formula & symmetry & system & functional & remark & result & measured \\
\hline
Hg2SeTe & P3m1 & - & SevenNet-0 (machine-learned potential) & - & volume per atom 34.0 A^3/atom & - \\
Ga2PSb & R3m & - & r²SCAN & - & lattice parameter a 4.097 Å; c 20.15 Å; calculated density 4.968 g/cm3; nearest-neighbor distance averaged over all atoms 2.437 Å; smallest first-neighbour distance of gallium 2.355 Å; maximum first-shell bond length around gallium 2.650 Å & - \\
AlNbO4 & No. 115 & at a pressure of 2 GPa & optB88-vdW & doubtful & harmonic average of the effective mass of holes over crystal directions 1.057 mₑ & - \\
CdHgBe2S4 & No. 156 & +0.75% [0001] uniaxial strain & PET-OMat-S (machine-learned potential) & - & volume per atom 20.1 A^3/atom & - \\
Sc3GaN4 & No. 65 & - & LDA & - & volume per atom 10.5 A^3/atom & - \\
In2Ga3N5 & C2 & - & GGA-PBE & - & calculated density 6.338 g/cm3; nearest-neighbor distance averaged over all atoms 2.014 Å; lattice parameter a 10.54 Å; unit-cell parameter b 4.754 Å; c 7.463 Å; lattice parameter β (conventional cell) 134.5 degrees & - \\
Ta2VN3 & No. 174 & - & optB88-vdW & - & mean density of states in a window of roughly ±0.2 eV centred on E_F 0.185 states/eV per atom & - \\
rock-salt SnAs & Fm-3m & - & r²SCAN & - & calculated density 6.762 g/cm3; nearest-neighbor distance averaged over all atoms 2.875 Å; lattice parameter a 5.751 Å; average of the 3 shortest interatomic distances from the Sn site 2.875 Å & a = 5.722 Å (powder XRD) \\
B2 AuCd & No. 221 & +2.4% equibiaxial strain in (001) & revPBE & without LO-TO splitting & top zone-centre optical mode 119 cm^-1 & - \\
AlB2-type CaSi2 & No. 191 & - & PBE+D3(BJ) & - & mean density of states in a window of roughly ±0.2 eV centred on E_F 0.515 states/eV per atom & - \\
MnSi2 & I4/mmm & - & SevenNet-l3i5 (machine-learned potential) & doubtful: it relaxed to a cell whose proportions differ from the given one's by over 8%; without LO-TO splitting & top zone-centre optical mode 513 cm^-1 & - \\
CdZnSSe & No. 156 & +1% equibiaxial strain in (0001) & GGA-PBE & - & theoretical lowest direct bandgap 1.081 eV & Cd0.5Zn0.5S0.5Se0.5 (wurtzite, P63mc): band gap 2.45 eV (film, 300 K, optical transmission) \\